{"formula": "Ca2AuAl7", "sg": "P4mm", "xc": "DFT-PBEsol", "remark": "without LO-TO splitting", "highest phonon wavenumber at q = 0 (without LO–TO splitting) [1/cm]": 405}
{"formula": "Ba4Pt", "sg": "P2/m", "xc": "PET-OMat-S (machine-learned potential)", "remark": "without LO-TO splitting", "highest phonon wavenumber at q = 0 (without LO–TO splitting) [1/cm]": 101}
{"formula": "Cu2CdSnS2Se2", "sg": "C2", "case": "biaxial ε∥ = +0.75%, (001) plane", "xc": "DFT-r2SCAN", "remark": "without LO-TO splitting", "highest phonon wavenumber at q = 0 (without LO–TO splitting) [1/cm]": 319}
{"formula": "MgZrNi2", "sg": "Fm-3m", "case": "strained +2.25% in shear between [001] and [110]", "xc": "vdW-DF2", "remark": "without LO-TO splitting", "highest phonon wavenumber at q = 0 (without LO–TO splitting) [1/cm]": 293}
{"formula": "WRu3N4", "sg": "Cmm2", "xc": "DFT-PBEsol", "remark": "without LO-TO splitting", "highest phonon wavenumber at q = 0 (without LO–TO splitting) [1/cm]": 695}
{"formula": "NaBeAs", "sg": "P-6m2", "xc": "PBEsol+D3(BJ)", "remark": "without LO-TO splitting", "highest phonon wavenumber at q = 0 (without LO–TO splitting) [1/cm]": 616}
{"formula": "BiSBr", "sg": "P21/m", "experiment": "BiSBr (Pnma): highest zone-centre phonon 286.7 cm⁻¹ (Raman spectroscopy)", "xc": "r2SCAN+D3(BJ)", "remark": "without LO-TO splitting", "highest phonon wavenumber at q = 0 (without LO–TO splitting) [1/cm]": 260}
{"formula": "MnAuNi", "sg": "I4mm", "xc": "DFT-PBEsol", "remark": "not the ground state; without LO-TO splitting", "highest phonon wavenumber at q = 0 (without LO–TO splitting) [1/cm]": 232}
{"formula": "CdSiS3", "sg": "R-3", "case": "on the lattice of ZnSiS3", "xc": "r2SCAN+D3(BJ)", "remark": "without LO-TO splitting", "highest phonon wavenumber at q = 0 (without LO–TO splitting) [1/cm]": 488}
{"formula": "Ag3AuInSn", "sg": "P3m1", "xc": "DFT-PBEsol", "remark": "without LO-TO splitting", "highest phonon wavenumber at q = 0 (without LO–TO splitting) [1/cm]": 142}
{"formula": "Co3Al2Ge2", "sg": "Immm", "case": "biaxial ε∥ = +1%, (100) plane", "xc": "DFT-PBEsol", "remark": "without LO-TO splitting", "highest phonon wavenumber at q = 0 (without LO–TO splitting) [1/cm]": 373}
{"formula": "Sr2Sc2O5", "sg": "C2/m", "xc": "DFT-r2SCAN", "remark": "without LO-TO splitting", "highest phonon wavenumber at q = 0 (without LO–TO splitting) [1/cm]": 610}